Simulation summary

| crystal | space group | case | method | remark | result | experimental value |
|---|---|---|---|---|---|---|
| NbMoSe3Te | P-3m1 | Cl substituting for Te, 1 in 6 | HISS | - | density of states within about 0.4 eV of the Fermi level 0.306 states/eV per atom | - |
| La8P4S3 | C2/m | neutral S vacancy (site 1 of 2), 30-atom cell, from the pure elements | DFT (r2SCAN) | - | formation energy 5.40 eV | - |
| GeI2 | P-3m1 | 2D form, 1L | DFT (LDA) | - | ionization potential 5.85 eV | - |
| Sc3RhNi2 | P4/mmm | - | DFT (LDA) | doubtful: it includes the strain energy of another functional's geometry | formation energy -0.67 eV per atom | - |
| ZrGeO4 (010) | P2_1/c | 9.3 Å thick film | DFT (r2SCAN) | - | mean distance to the nearest neighbour 1.866 Å; distance between the film's outermost nuclei 8.962 Å; shortest distance between two atoms 1.795 Å | - |
| CaLa4Zn5 (110) | P4/mmm | 5.2 Å thick film | DFT-PBEsol | - | surface energy 0.90 J/m² | - |
| Ti2Co | I4/mcm | - | MEAM (force field) | doubtful: it relaxed to a cell whose proportions differ from the given one's by over 8% | volume 13.9 Å³ per atom | Ti2Co (Fd-3m): volume 12.70 Å³/atom (diffraction) |
| Y3ZnGa3Ge2 (10-10) | P-62m | 18.3 Å thick film | DFT (LDA) | - | computed band gap 0.00 eV | - |
| Pd3Al | I4/mcm | - | r2SCAN-L | doubtful: it includes the strain energy of another functional's geometry | formation energy -0.60 eV per atom | - |
| Sr3MgAl8 | R3m | neutral Sr-on-Mg antisite, 48-atom cell, from the pure elements | LAK | doubtful: it includes the strain energy of another functional's geometry | formation energy -1.16 eV | - |
| CdIn7P4As3Sb | P1 | small pair separation | DFT (r2SCAN) | doubtful: the cells may differ in a second way, such as a distortion that only some of them made, so their differences needn't come from the stated change | interaction energy of the pair (negative for attraction) 0.354 eV | - |
| ZrSi2 | C2/c | substitutional vanadium impurity at the Zr site, substitution level 1/10 | DFT (r2SCAN) | - | density of states within about 0.4 eV of the Fermi level 0.308 states/eV per atom | - |
| Sc2Pd2Sn (0001) | R-3m | 14.7 Å thick film | DFT (LDA) | - | computed band gap 0.00 eV | - |
| ordered HfS0.8Se1.2 | P-1 | substitutional Te impurity at the S site (Te_S) (site 2 of 2), substitution level 1/8 | PBE0 | - | computed widest gap near the Fermi level 1.864 eV; computed gap between filled and empty levels 1.864 eV | undoped HfS0.8Se1.2 (alloy, CdI2-type layered hexagonal, P-3m1): band gap 1.54 eV (300 K, optical absorption) |
| SbSeO | - | S substituting for Sb in a sheet, 1 in 10 | mBEEF | doubtful: it includes the strain energy of another functional's geometry | substitution energy 2.00 eV | - |
| NiAg2Al3 | P-6m2 | neutral Al vacancy (3-fold site), 24-atom cell | MVS | - | density of states within about 0.4 eV of the Fermi level 0.329 states/eV per atom | - |
| LaPdGeP | P4/nmm | (100) surface, 12.5 Å film | vdW-DF-cx | - | density of states within about 0.2 eV of the Fermi level 0.521 states/eV per atom | - |
| TaNbMo4P6 | P-6m2 | - | r2SCAN+SOC | - | density of states within about 0.4 eV of the Fermi level 0.419 states/eV per atom | - |
| AgCuAl | I4mm | - | DFT (r2SCAN) | - | formation energy -0.09 eV per atom | - |
| MgIn3Sn2 | - | (010) thin film, thickness ≈ 14 Å, indices referred to the ordered cell | TM | - | work function 4.11 eV | - |
| Cs4CrSe3S | Cm | - | DFT (r2SCAN) | doubtful | mean electron effective mass 2.25 electron masses | - |
| Hg4Zn3Se2Te5 | Cm | Ga substituting for Hg (site 3 of 4), 1 in 12 | r2SCAN+D3(BJ)-ATM+SOC | doubtful: it includes the strain energy of another functional's geometry | substitution energy -0.02 eV | - |
| RbAgO2 | Cmcm | - | OFR2 | doubtful: it includes the strain energy of another functional's geometry | formation energy -0.76 eV per atom | - |
| Ga6N5P | R3 | - | PET-OMat-S+D3(BJ) (machine-learned potential) | - | elastic constant C44 76.63 GPa; highest zone-centre vibration of the computed cell 626.4 cm⁻¹; Poisson's ratio (Hill average) 0.241; Vickers hardness (empirical estimate) 13.85 GPa; longitudinal speed of sound in a polycrystal 6.910 km/s; transverse speed of sound in a polycrystal 4.037 km/s | - |